DFT results

formula & space group & system & theory & remark & result & measured \\
\hline
monoclinic PtCo3Ge2Si2 & Pm & pressurized to 3 GPa & rev-vdW-DF2 & - & average volume per atom 13.2 Å3/atom & - \\
2H-WTe2 & - & - & GW (G₀W₀@PBE) & - & calculated direct gap Eg,dir 1.394 eV & - \\
orthorhombic Pt3Zn3Sn2 & Pmm2 & - & GGA-PBEsol & - & average volume per atom 16.8 Å3/atom & - \\
monoclinic ordered Hf0.5Zr0.5O2 & P21/m & - & GGA-PBEsol & - & crystal density 4.451 g cm⁻³; mean nearest-neighbour (NN) spacing 1.983 Å; length of lattice vector a 6.457 Å; unit-cell parameter b 3.992 Å; lattice parameter c 9.661 Å; lattice parameter β (conventional cell) 90.01 degrees & - \\
monoclinic Bi4AsO4I & C2/m & - & SevenNet-0 (machine-learned potential) & - & E_form -0.87 eV per atom & - \\
monoclinic W3MoS4Se4 & Pm & ε_[010] = +1.5%, uniaxial & GGA-PBE & - & electron effective mass 0.68 m_0 & - \\
Ruddlesden-Popper Sr2SnO4 & I4/mmm & under biaxial strain of -1.5% in the (001) plane & HSE06@PBE & - & calculated direct gap Eg,dir 4.677 eV & unstrained Sr2SnO4 (Cmce): optical gap 4.6 eV (roughly, at an unstated temperature, by optical absorption) \\
Zn2SnGeO6 & R3 & +3% biaxial strain in the (10-10) plane & HSE06@PBE & - & calculated VBM–CBM gap 2.44 eV & - \\
tetragonal Ge2ZrHfO6 & P4/mmm & - & GGA-PBEsol & doubtful & electron effective mass 0.27 m_0 & - \\
monoclinic BiSbSeTe2 & C2/m & C2/m chemical order, 56% hetero-pairs & PET-OMAD-S+D3(BJ) (machine-learned potential) & - & E_form -0.24 eV per atom & - \\
orthorhombic Mg14SnSb & Amm2 & under biaxial strain of -2.4% in the (001) plane & GGA-PBEsol & - & length of lattice vector a 9.841 Å; unit-cell parameter b 6.632 Å; lattice parameter c 10.81 Å; crystal density 2.734 g cm⁻³; mean nearest-neighbour (NN) spacing 3.066 Å; shortest Sn–X distance (X in the first shell) 3.072 Å & - \\
CSi7 & R3 & - & GFN1-xTB (tight binding) & - & density of states within about 0.2 eV of the Fermi energy 0.140 states/eV per atom & - \\
GeSi3 & Pmc21 & - & GGA-PBEsol & without LO-TO splitting & top zone-centre optical mode 487 cm^-1 & Si0.75Ge0.25 (diamond-type random alloy, Fd-3m): highest zone-centre phonon 502 cm⁻¹ (film, 300 K, Raman scattering) \\
orthorhombic SnSe2 & Ibam & under uniaxial strain of +1.5% in the [100] direction, other dimensions fixed & LDA & - & strain energy 0.530 meV/atom; uniaxial stress (tension positive) 0.357 GPa & - \\
WSe2 & - & free-standing 2D crystal & rev-vdW-DF2 & - & CBM depth below vacuum 3.60 eV & - \\
tetragonal Pb2HfRuO6 & I4/m & under biaxial strain of -1.2% in the (110) plane & GGA-PBEsol & - & magnetic moment per atom 0.20 μ_B/atom & - \\